Computed values

| crystal | space group | case | functional | result | lab value |
|---|---|---|---|---|---|
| germanium (Ge) | P63/mmc | - | AM05 | DOS near EF (about ±0.2 eV) 0.454 states/eV per atom | - |
| alpha-lithium metagallate | R-3m | -0.5% [0001] uniaxial strain | PBE0@PBE | theoretical bandgap energy 6.46 eV | LiGaO2 (Pna21): optical gap 5.6 eV (at an unstated temperature, on a sample made by ion exchange) |
| CdZnS2 | P3m1 | - | GW (G₀W₀@PBE) | theoretical bandgap energy 2.25 eV | - |
| zirconium nitride bromide (ZrNBr) | - | 2D sheet, biaxial in-plane strain ε = +1% | r2SCAN+rVV10 | theoretical minimum direct energy gap 2.145 eV | - |
| Sr2SbVO6 | Pm | under uniaxial strain of +2% in the [100] direction, other dimensions fixed | GGA-PBE | theoretical bandgap energy 0.00 eV | - |
| BaSrZr2O6 | P4/mmm | - | rigid-ion Morse (force field) | bulk modulus 181 GPa | - |
| FeBr2 | - | sheet | GGA-PBEsol | vacuum work function 5.12 eV | - |
| MgGaAlSe4 | I-4 | at 1 gigapascals | r²SCAN | average electron effective mass 0.25 mₑ | - |
| Y2Sc3In2N7 | R3m | +1% biaxial strain in the (0001) plane | GGA-PBEsol | average electron effective mass 0.44 mₑ | - |
| anatase-type ZrO2 | I41/amd | - | r²SCAN | volume 14.4 Å^3/atom | ZrO2 (P21/c): volume 11.72 Å³/atom (diffraction) |
| Hf3Zr2S10 | - | 2D sheet, uniaxially strained by +1.5% along a shortest lattice vector | GGA-PBE | valence band maximum below the vacuum level 6.43 eV | - |
| spinel MgTi2O4 | - | biaxially strained by -2.4% in the (001) plane, cell otherwise fixed | GFN1-xTB (tight binding) | DOS near EF (about ±0.4 eV) 0.886 states/eV per atom; E_strained − E_unstrained 8.428 meV per atom; average in-plane normal stress (+ tensile, − compressive) -7.107 GPa | - |
| rutile-type iridium(IV) oxide | - | (110) plane strained biaxially by +0.5% | SCAN | DOS near EF (about ±0.2 eV) 0.494 states/eV per atom | - |
| Cd2WMoO8 | P2 | - | MACE-MPA-0 (machine-learned potential) | bulk modulus 108 GPa | - |
| Ca2PI | R-3m | +2.4% [11-20] uniaxial strain | PBE+D3 | volume 29.5 Å^3/atom | unstrained Ca2PI (R-3m): volume 29.75 Å³/atom (diffraction) |
| V3Al | Pm-3n | - | AM05 | theoretical bandgap energy 0.00 eV | band gap 0 eV (A15, a metal, no gap) |
| TiYSc2O6 | R32 | at 15 GPa | mBJ | magnetization M 0.10 μB per atom | - |
| gadolinium oxyselenide (Gd2O2Se) | P-3m1 | under uniaxial strain of -3.6% in the [0001] direction, other dimensions fixed | GGA-PBE | average electron effective mass 1.63 mₑ | - |
| SrZnSeTe | R3m | - | PET-OMat-S (machine-learned potential) | E_f -0.99 eV per atom | - |
| SnSi3Ge4 | R3m | - | GGA-PBEsol | DOS near EF (about ±0.2 eV) 0.049 states/eV per atom | - |
| TiGe3Si2N8 | Pm | - | GGA-PBEsol | calculated density 4.308 g/cm3; average nearest-neighbour interatomic distance 1.785 Å; lattice constant a 7.912 Å; cell length b 3.038 Å; lattice parameter c 7.924 Å; conventional unit cell angle β 118.6 deg | - |
| corundum-type dirhodium trioxide | - | (10-10) plane strained biaxially by +1.5% | GGA-PBEsol | volume 10.7 Å^3/atom | - |
| Pb2ZrRuO6 | I4/m | - | GGA-PBEsol | theoretical bandgap energy 0.00 eV | - |
| RuMoN2 | R-3m | - | PET-MAD-S 1.6 (machine-learned potential) | Hill shear modulus 101.3 GPa; Young's modulus E in the Hill approximation 271.4 GPa; elastic constant C11 456.4 GPa; elastic constant C12 264.1 GPa; elastic constant C13 196.2 GPa; elastic constant C33 359.7 GPa | - |